Calculated properties

| Compound | Symmetry | System | Functional | Remark | Result | lab value |
|---|---|---|---|---|---|---|
| NaCl-type calcium telluride | - | (001) biaxial strain, ε = -3.6% | PBEsol+D3(BJ) | - | volume 27.8 Å³ per atom | unstrained CaTe (Fm-3m): volume 31.93 Å³/atom (diffraction) |
| L12 ZnPt3 | - | cell parameters taken from MnPt3 | r2SCAN meta-GGA | - | lowest optical phonon at the zone centre (negative if imaginary) 104.1 cm⁻¹ | - |
| Mg5S3Te2 | Imm2 | - | PET-MAD-S 1.6 (machine-learned potential) | - | volume 26.6 Å³ per atom | - |
| ScTiP2 | R-3m | - | DFT (PBEsol) | without LO-TO splitting | highest zone-center phonon frequency 379 cm⁻¹ | - |
| MgZn4Se2STe2 | Cm | - | HSE06 hybrid DFT | - | computed band gap 2.14 eV | - |
| tetragonal barium molybdate | - | - | HSE06+BSE | - | binding energy of the lowest direct exciton 2.018 eV; energy of the lowest bright exciton 3.813 eV; refractive index at 589 nm with excitons 1.955 | - |
| monoclinic Ti2Pt3 | C2/m | - | DFT (PBEsol) | - | lowest optical phonon at the zone centre (negative if imaginary) 100.6 cm⁻¹ | - |
| cubic Ag3Ga | Pm-3m | (111) biaxial strain, ε = +0.8% | r2SCAN meta-GGA | - | lowest optical phonon at the zone centre (negative if imaginary) 80.45 cm⁻¹ | - |
| trigonal InGaSTe | P-3m1 | - | PET-MAD-S 1.6+D3(BJ) (machine-learned potential) | - | volume 27.9 Å³ per atom | - |
| trigonal BaCa2S3 | P-3m1 | cell parameters taken from BaSr2S3 | HSE06+BSE | - | refractive index at 589 nm with excitons 2.401 | - |
| rhombohedral CaPdAgGa | R3m | - | HSE06 hybrid DFT | - | density of states within about 0.2 eV of the Fermi level 0.412 states/eV per atom; mean Fermi velocity 8.444 10⁵ m/s | - |
| HfZr3N4 | Pmmm | - | PET-OMAD-S (machine-learned potential) | - | formation energy -1.97 eV per atom | - |
| Cd2SeTe | I-42d | - | PET-OMAD-S (machine-learned potential) | - | elastic constant C44 20.00 GPa; Poisson's ratio (Hill average) 0.365; longitudinal speed of sound in a polycrystal 3.307 km/s; transverse speed of sound in a polycrystal 1.524 km/s; elastic Debye temperature 162.7 K | - |
| Ca4Cl5F3 | Pm | - | r2SCAN meta-GGA | - | mean distance from Cl to its 3 nearest neighbours 2.820 Å | - |
| Zr6Cr3Ir2Au | Cmmm | - | SevenNet-0 (machine-learned potential) | without LO-TO splitting | highest zone-center phonon frequency 241 cm⁻¹ | - |
| SnGe5C2 | R3m | +1.5% biaxial strain in the (0001) plane, other dimensions held | r2SCAN meta-GGA | - | density of states within about 0.2 eV of the Fermi level 0.061 states/eV per atom; energy relative to the unstrained cell 4.812 meV/atom; mean in-plane stress, positive in tension 2.644 GPa | - |